Simulation summary

[DFT-HSE06] trigonal CdO6SnTe (P312): computed energy band gap = 3.31 eV
[DFT-r2SCAN] tetragonal MgRuGa intermetallic (I4mm): computed energy band gap = 0.00 eV
[DFT-HSE06] tetragonal silver indium telluride (AgIn5Te8) (P-42m): computed energy band gap = 1.09 eV [experiment: band gap 1.11 eV (optical)]
[DFT-HSE06] MgTiN2 (R-3m): computed energy band gap = 1.28 eV
[DFT-HSE06] orthorhombic calcium cobalt oxide (Ca3Co2O7) (Cmc21): computed energy band gap = 1.69 eV
[DFT-HSE06] orthorhombic zinc zirconium nitride (ZnZrN2) (Pna21): computed energy band gap = 3.74 eV
[GW (G0W0 from r2SCAN)] zircon-type AsO4Sc, start: r²SCAN: computed energy band gap = 6.98 eV
[DFT-HSE06] monoclinic BaSe3Si (C2/m): computed energy band gap = 2.98 eV
[r2SCAN+rVV10] triclinic lithium osmium oxide (Li2OsO4) (P-1): computed energy band gap = 0.69 eV
[r2SCANh] monoclinic zinc platinum oxide (Zn15PtO16) (Cm), non-spin-polarized: computed energy band gap = 0.46 eV
[DFT-HSE06] tetragonal O2S3Sb3 (I4/mmm): computed energy band gap = 0.43 eV
[DFT-HSE06] cubic AgAsF6 (Fm-3m): computed energy band gap = 3.91 eV
[HSE06+D3] monoclinic ordered Ga0.75Al0.25N (Pm): computed energy band gap = 3.91 eV [experiment: Ga0.75Al0.25N (alloy, amorphous): optical gap 4.1 eV (film, from transmission cutoff near 300 nm, UV-visible transmission)]
[DFT-HSE06] orthorhombic yttrium tungsten nitride (YWN2) (Pnma): computed energy band gap = 0.00 eV
[DFT-HSE06] RuSi31B16P16 (C2): computed energy band gap = 1.16 eV
[DFT-r2SCAN] orthorhombic calcium rhenium boride (CaReB4) (Cmmm): computed energy band gap = 0.00 eV
[DFT-HSE06] rhombohedral strontium aluminum oxide (Sr3Al2O6) (R-3): computed energy band gap = 4.93 eV [experiment: Sr3Al2O6 (Pa-3): band gap 6.3 eV]
[DFT-HSE06] rhombohedral silver gallium aluminum oxide (Ag8Ga7AlO16) (R-3m): computed energy band gap = 2.12 eV
[DFT-HSE06] cubic La3Cu3Bi4 intermetallic (I-43d): computed energy band gap = 0.53 eV
[DFT-r2SCAN] monoclinic STa6: computed energy band gap = 0.00 eV
[r2SCANh] tetragonal magnesium mercury cadmium telluride (MgHg2Cd2Te5) (I-4m2): computed energy band gap = 1.09 eV
[HSEsol] triclinic strontium mercury cadmium sulfide (Sr8Hg7CdS16) (P-1): computed energy band gap = 2.98 eV
[DD-RSH-CAM] monoclinic B4C (Cm): computed energy band gap = 4.04 eV [experiment: B4C (R-3m): band gap 2.09 eV (boron carbide, exact stoichiometry not stated; later revised value)]
[DFT-HSE06] rhombohedral lithium cadmium oxide (Li4CdO3) (R-3m): computed energy band gap = 4.13 eV
[DFT-HSE06] triclinic Cl10MgO6P4 (P-1): computed energy band gap = 5.49 eV
[DFT-r2SCAN] orthorhombic Cu2GeSe4Sr (Ama2): computed energy band gap = 0.92 eV
[DFT-r2SCAN] hexagonal titanium tantalum tin carbide (TiTaSnC) (P63mc): computed energy band gap = 0.00 eV
[DFT-HSE06] tetragonal lithium magnesium aluminum oxide (LiMg14AlO16) (P4/mmm): computed energy band gap = 6.71 eV
[DFT-HSE06] trigonal barium magnesium arsenide (BaMg5As4) (P-3m1): computed energy band gap = 1.37 eV
[HSEsol] triclinic Ag8Ga7InS8Te8 (P1): computed energy band gap = 1.50 eV
[G0W0 with spin-orbit coupling] orthorhombic bismuth aluminum sulfide (Bi3AlS6) (Cmc21): computed energy band gap = 1.64 eV
[DFT-r2SCAN] orthorhombic cesium magnesium tin phosphide (Cs2Mg3SnP4) (Ibam): computed energy band gap = 1.81 eV